1. Pb5S4Se (C2/m): HSE06 calculated smallest direct gap 0.846 eV
2. SnSi2Ge3 (P3m1), -1.5% equibiaxial strain in (0001): AM05 volume 23.4 Å³/atom
3. Cs2Li3AgCl4I2 (P1): PBEsol volume 31.0 Å³/atom
4. Ti2N (P6_3/mmc): HSE06 volume 12.4 Å³/atom [observed: Ti2N (I41/amd): volume = 12.58 Å³/atom (diffraction)]
5. SrAuSn (P6_3/mmc), lattice fixed to that of BaAuSn: HSE06 density of states within about 0.2 eV of the Fermi level 0.716 states/eV per atom
6. RbAg3TeSe (P3m1): MS2 (remark: doubtful: it includes the strain energy of another functional's geometry) formation energy -0.33 eV/atom
7. CdZn3SSe3 (Cm): GLLB-SC electron effective mass 0.12 m_e
8. Mg2Al2S3Te2 (P-3m1), P = 3 GPa: DD-RSH-CAM+SOC calculated band gap 2.81 eV